At the PET-OMAD-S (machine-learned potential) level, A15 Nb₃Pt (Pm3̄n) shows a shear modulus (VRH average) of 75.50 GPa, a polycrystalline Young's modulus (Hill) of 200.9 GPa, a C11 of 343.0 GPa, a C12 of 124.8 GPa, a C44 of 58.78 GPa and a Poisson's ratio ν_H in the Hill approximation of 0.331.
At the PET-OMAD-S (machine-learned potential) level, AgHf2N3 (R-3m) shows a shear modulus (VRH average) of 80.31 GPa, a polycrystalline Young's modulus (Hill) of 210.7 GPa, a C11 of 316.4 GPa, a C12 of 131.4 GPa, a C13 of 104.3 GPa and a C33 of 366.8 GPa.
According to SevenNet-0 (machine-learned potential), CdMg₆O₁₀Zn₃ (Pm) has a shear modulus (VRH average) of 65.41 GPa, a polycrystalline Young's modulus (Hill) of 171.6 GPa, a maximum zone-centre phonon frequency ω_max of the modelled cell of 586.1 cm⁻¹ and an excess enthalpy over a mechanical mixture of R3̄m Mg₃Zn₂O₅ and R3̄m Mg₃Cd₂O₅ of 11.94 meV/atom.
According to PET-MAD-S 1.6 (machine-learned potential), rocksalt AsGa has a shear modulus (VRH average) of 35.39 GPa, a polycrystalline Young's modulus (Hill) of 92.79 GPa, a C11 of 166.2 GPa, a C12 of 39.68 GPa and a C44 of 23.49 GPa. In experiments on AsGa (F-43m), the shear modulus is 46.6 GPa. In experiments on AsGa (zincblende, F-43m), the Young's modulus is 120.4 GPa (isotropic polycrystal average).
According to PET-MAD-S 1.6+D3(BJ) (machine-learned potential), Al₃N₆Sc₂Y (P2/m) has a shear modulus (VRH average) of 144.8 GPa, a polycrystalline Young's modulus (Hill) of 343.2 GPa, a maximum zone-centre phonon frequency ω_max of the modelled cell of 769.2 cm⁻¹, a Poisson's ratio ν_H in the Hill approximation of 0.185, a polycrystalline longitudinal elastic wave velocity v_l of 9.215 km s⁻¹ and an isotropic aggregate V_S of 5.729 km s⁻¹.
According to SevenNet-l3i5 (machine-learned potential), NaAgBi2O6 (R3) has a shear modulus (VRH average) of 15.65 GPa, a polycrystalline Young's modulus (Hill) of 43.20 GPa, a maximum zone-centre phonon frequency ω_max of the modelled cell of 490.3 cm⁻¹, a Poisson's ratio ν_H in the Hill approximation of 0.380, a polycrystalline longitudinal elastic wave velocity v_l of 3.385 km s⁻¹ and an isotropic aggregate V_S of 1.490 km s⁻¹.
At the PET-OMat-S (machine-learned potential) level, Ce₇La (Fm3̄m) shows a shear modulus (VRH average) of 32.23 GPa, a polycrystalline Young's modulus (Hill) of 73.31 GPa, a C11 of 58.98 GPa, a C12 of 21.02 GPa, a C44 of 45.96 GPa and a maximum zone-centre phonon frequency ω_max of the modelled cell of 129.2 cm⁻¹.
At the PBE level, MgO₆Si₂Zn (R3) shows a shear modulus (VRH average) of 92.91 GPa, a polycrystalline Young's modulus (Hill) of 237.9 GPa, a C11 of 408.0 GPa, a C12 of 141.7 GPa, a C13 of 68.02 GPa and a C33 of 294.5 GPa.
At the PET-MAD-S 1.6 (machine-learned potential) level, Mg₃N₈Si₄Zn (P1) shows a shear modulus (VRH average) of 112.8 GPa, a polycrystalline Young's modulus (Hill) of 279.1 GPa, a maximum zone-centre phonon frequency ω_max of the modelled cell of 944.7 cm⁻¹, an excess enthalpy over a mechanical mixture of Pna21 ZnSiN₂ and Pna21 MgSiN₂ of -1.813 meV/atom, a Poisson's ratio ν_H in the Hill approximation of 0.237 and a polycrystalline longitudinal elastic wave velocity v_l of 9.572 km s⁻¹.
At the PBEsol+D3(BJ)-ATM level, Ga₃InP₃Sb (R3m) shows a shear modulus (VRH average) of 39.16 GPa, a polycrystalline Young's modulus (Hill) of 99.87 GPa, a maximum zone-centre phonon frequency ω_max of the modelled cell of 340.3 cm⁻¹, an excess enthalpy over a mechanical mixture of P4̄3m In₄SbP₃ and P4̄3m Ga₄SbP₃ of 16.97 meV/atom, a Poisson's ratio ν_H in the Hill approximation of 0.275 and a calculated Vickers hardness (empirical relation) of 5.912 GPa.
According to PET-OMat-S (machine-learned potential), ordered PdGe₀.₅Si₀.₅ (Pmn2₁) has a shear modulus (VRH average) of 44.80 GPa, a polycrystalline Young's modulus (Hill) of 121.0 GPa, a Poisson's ratio ν_H in the Hill approximation of 0.350, a polycrystalline longitudinal elastic wave velocity v_l of 4.861 km s⁻¹, an isotropic aggregate V_S of 2.335 km s⁻¹ and a Θ_D (elastic) of 311.2 K.
At the PET-OMat-S+D3(BJ) (machine-learned potential) level, InN₅Sc₃Y (I4mm) shows a shear modulus (VRH average) of 128.5 GPa, a polycrystalline Young's modulus (Hill) of 312.6 GPa, a C11 of 362.4 GPa, a C12 of 80.10 GPa, a C13 of 106.0 GPa and a C33 of 344.0 GPa.